optB88-vdW run on PbAuCsTe₂ (Cmme) finished: computed minimum direct band gap = 0.835 eV
MGGAC run on β-beryllia, +2% biaxial strain in the (110) plane finished: computed minimum direct band gap = 8.159 eV [measured: unstrained BeO (wurtzite, P63mc): band gap = 10.6 eV]
r²SCAN0 run on Al₂InSbAs₂ (P3m1) finished: computed minimum direct band gap = 1.924 eV
HSE06+D3(BJ) run on BiAlSe (P2₁/m), -1.2% uniaxial strain along [010] finished: computed minimum direct band gap = 1.042 eV, strain energy = 0.889 meV/atom, uniaxial stress (+ tensile, − compressive) = -0.872 GPa
mBJ run on CdMg₇O₈ (R3̄m) finished: computed minimum direct band gap = 4.141 eV
DD-RSH-CAM run on InAgGeO₄ (I4̄) finished: computed minimum direct band gap = 4.146 eV
r²SCAN0 run on tetrarooseveltite (bismuth(III) arsenate), -0.5% biaxial strain in the (110) plane finished: computed minimum direct band gap = 5.608 eV
HISS+SOC run on Hg₄SSe₃ (P3m1) (remark: doubtful: the gap is so narrow that the bands may be crossed or inverted) finished: computed minimum direct band gap = 0.124 eV
r²SCANh run on InYS₂ (R3m) finished: computed minimum direct band gap = 2.767 eV
hybrid DFT (HSE06) run on MgNaSb (P4/nmm) finished: computed minimum direct band gap = 1.734 eV
BLYP run on zinc-blende boron monophosphide (F4̄3m), -3% biaxial strain in the (110) plane, other dimensions held finished: computed minimum direct band gap = 3.287 eV [measured: BP (F-43m): smallest direct gap = 4.25 eV (film, photo- and electroreflectance)]
DFT (PBEsol) run on AlIn₅N₆ (P3m1) (remark: doubtful: the gap is so narrow that the bands may be crossed or inverted) finished: computed minimum direct band gap = 0.041 eV